Simulation summary

Pb2OF2 in P4_2/mcm by HSE06 => calculated band-gap energy 3.76 eV
TlTaBr5Cl3 in P1 by r²SCAN+rVV10 => calculated band-gap energy 2.01 eV
LiSb3O4Cl2 in Amm2 by r²SCAN+rVV10 => calculated band-gap energy 2.35 eV
Tl2MgF4 in I4/mmm by r²SCAN+rVV10 => calculated band-gap energy 3.92 eV
Sb2O2(CO3) in Cc by HSE06 => calculated band-gap energy 4.71 eV
KGeIO6 in P312 by HSE06+D3 => calculated band-gap energy 4.92 eV
SrGa2I4 in I4/mmm, start: r²SCAN by GW (G0W0@r²SCAN) => calculated band-gap energy 2.62 eV
PdZr2Se2S4 in R-3m by r²SCAN+rVV10 => calculated band-gap energy 0.35 eV
BaCaMg4Bi4 in P2/m by r²SCAN+rVV10 => calculated band-gap energy 0.91 eV
NaBaAlF6 in F-43m by r2SCAN => calculated band-gap energy 8.31 eV
HgZn3O4 in C2 by HSE06 => calculated band-gap energy 2.32 eV
LiVRhGa in F-43m by r²SCAN+rVV10 => calculated band-gap energy 0.37 eV
skutterudite Rh2Ge3S3 by HSE06 => calculated band-gap energy 1.13 eV
BaP2 in P2_1/c by HSE06 => calculated band-gap energy 1.12 eV
Sc4O4(OH)3F in Pm by GW (G0W0@r²SCAN) => calculated band-gap energy 7.62 eV
Cs3S4I9 in P2 by HSE06 => calculated band-gap energy 2.67 eV
Bi2WO6 (BWO) in Aea2 by HSE06 => calculated band-gap energy 3.31 eV
SnP (tin monophosphide) in I4mm by r2SCAN => calculated band-gap energy 0.00 eV
InGa2AlSb4 in Pmn2_1 by HSE06 => calculated band-gap energy 0.75 eV
ice XI (water) by HSE06 => calculated band-gap energy 7.38 eV; vs lab value: H2O (ice, P63/mmc): optical gap = 7.4 eV (ultraviolet absorption edge)
Ho2Yb7O10 in Cmcm by HSE06 (remark: 4f levels left out) => calculated band-gap energy 0.77 eV
NbFeB in P-62m by r2SCAN => calculated band-gap energy 0.00 eV
AgAlS2 (silver aluminum disulfide) in P-4m2 by DD-r²SCANH with spin-orbit coupling => calculated band-gap energy 3.30 eV; vs lab value: AgAlS2 (I-42d): band gap = 3.13 eV (single crystal, room-temperature gap)
RbI2Cl in R3m by DD-RSH-CAM with spin-orbit coupling => calculated band-gap energy 3.46 eV
Hg(SCN)2 in C2/m by HSE06 => calculated band-gap energy 3.44 eV
Li4PdPt in P6/mmm by optB86b-vdW => calculated band-gap energy 0.00 eV
NaSn2F5 in P-1 by HSE06 => calculated band-gap energy 4.08 eV
YZrS in P4/nmm by r2SCAN => calculated band-gap energy 0.00 eV
Ba2MgCl6 in Fm-3m by HSE06 => calculated band-gap energy 5.55 eV
Sr2MgO2Cl2 in I4/mmm by DD-r²SCANH with spin-orbit coupling => calculated band-gap energy 6.76 eV
Cd2SBr2 in I-4m2 by HSE06+D3 => calculated band-gap energy 3.05 eV
Cu3Au-type Pd3Pb by r2SCAN => calculated band-gap energy 0.00 eV